Calculated properties

## orthorhombic Bi2Se3 (Immm)
r2SCAN+rVV10 results
formation enthalpy: -0.4 eV atom⁻¹
experimental value: Bi2Se3 (R-3m): formation enthalpy -139.6 kJ/mol, or -0.2894 eV/atom (powder, 298 K, EMF of concentration cells)

## trigonal Be7LiOs2Si2 (P3m1)
anisotropic Eliashberg theory in r2SCAN results
superconducting transition temperature from anisotropic Eliashberg theory with the r2SCAN functional: 4.2 K

## monoclinic F6Pb2Sn (P2_1/c)
r2SCAN+rVV10 results
static k value: 27

## KOCN (Ima2)
DFT (r2SCAN) results
frequency of the highest optical mode at q = 0 neglecting LO–TO splitting: 2212 1/cm
frequency of the most intense Raman mode in the 120–400 cm⁻¹ range: 135 1/cm
differential Raman cross-section per unit volume of the most intense peak between 120 and 400 cm⁻¹: 51.6 10⁻⁹ per cm and steradian
total Raman scattering efficiency in the 120–400 cm⁻¹ range (excluding LO modes): 220.4 10⁻⁹ per cm and steradian
area of the most intense Raman band in the 120–400 cm⁻¹ range as a percentage of the full-spectrum area: 16 %

## orthorhombic ClCuHgS (Pmma)
hybrid DFT (HSE06) results
calculated energy band gap: 2.0 eV
experimental value: ClCuHgS (orthorhombic): band gap 1.52 eV (298 K)

## monoclinic Br5Hf2Se (Cm)
rev-vdW-DF2 results
site magnetic moment (max.): 0.22 μB
J_s: 0.05 T
absolute spin polarisation at the Fermi level: 14 %
energy by which FM order is favored over the best competing order: 10 meV per magnetic atom

## monoclinic GeLi8O6 (C2)
DFT (r2SCAN) results
effective mass of electrons: 0.69 m_e

## tetragonal N2SrZr (P4/nmm)
DFT (r2SCAN) results
remark: or more
m*_e along the heaviest axis: 50 m_e

## rhombohedral Au4BaSb2 (R-3m)
DFT (r2SCAN) results
theoretical density: 11.21 g/cm³
signed distance to the hull of all other phases (positive above): 86 meV atom⁻¹
cohesive energy per atom: 3.37 eV atom⁻¹
DOS at E_F: 0.22 per eV per atom

## tetragonal perovskite BiKO6Ti2
DFT (r2SCAN) results
formation enthalpy: -2.6 eV atom⁻¹

## orthorhombic CsTe3Tl (Pmmn)
r2SCAN+rVV10 results
formation enthalpy: -0.6 eV atom⁻¹

## rhombohedral AlLaO6SnSr (R3)
hybrid DFT (HSE06) results
calculated minimum direct band gap: 5.64 eV
theoretical density: 6.48 g/cm³
signed distance to the hull of all other phases (positive above): 41 meV atom⁻¹

## takedaite (B2Ca3O6)
DFT (r2SCAN) results
ion-clamped dielectric constant (r²SCAN): 3.03

## InNbOF4 (P21/c)
r2SCAN+rVV10 results
formation enthalpy: -2.9 eV atom⁻¹

## half-Heusler BiNiY, temperature: 300
Boltzmann equation in PET-MAD (on a structure that the potential relaxed and DFT didn't) results
Λ_50 at 300 K (phonon BTE, MLIP): 37.0 nm

## Ca4TiGe3N8 (P-4)
DFT (r2SCAN) results
theoretical density: 4.14 g/cm³
signed distance to the hull of all other phases (positive above): 36 meV atom⁻¹
cohesive energy per atom: 4.91 eV atom⁻¹

## tetragonal As2Be2Na (I4/mmm), wavelength: 633, thickness: 10
DFT (PBEsol) results
polarization-dependent reflectance difference (633 nm): 54 points

## BaTeO3 (Pna21)
DD-r2SCANH with spin-orbit coupling results
calculated energy band gap: 5.1 eV
experimental value: BaTeO3 (P21/m): band gap 3.7 eV (powder, diffuse reflectance)

## hexagonal AuBiSr (P6_3mc)
DFT (r2SCAN) results
theoretical density: 9.13 g/cm³
cohesive energy per atom: 3.35 eV atom⁻¹
DOS at E_F: 0.04 per eV per atom

## monoclinic Al2CI4N2 (C2/m)
r2SCAN+D4 results
theoretical density: 3.30 g/cm³
signed distance to the hull of all other phases (positive above): 104 meV atom⁻¹

## rhombohedral BaCsF3 (R3c)
r2SCAN, of the electrons alone, at long wavelengths results
refractive index (RI): 1.472
birefringence magnitude: 0.008

## hexagonal GaTe (P63/mmc)
r2SCAN+D4 results
V/N: 31 A^3/atom
experimental value: GaTe (C2/m): volume 29.94 Å³/atom (diffraction)

## monoclinic BrClNbO (C2), gap: HSE06, wavelength: 589, thickness: 500
r2SCAN+rVV10 with independent particles and HSE06's gap results
electronic contribution to the relative permittivity at the independent-particle level: 5.43

## orthorhombic TbTl9 (Cmmm)
DFT (r2SCAN) results
V/N: 29 A^3/atom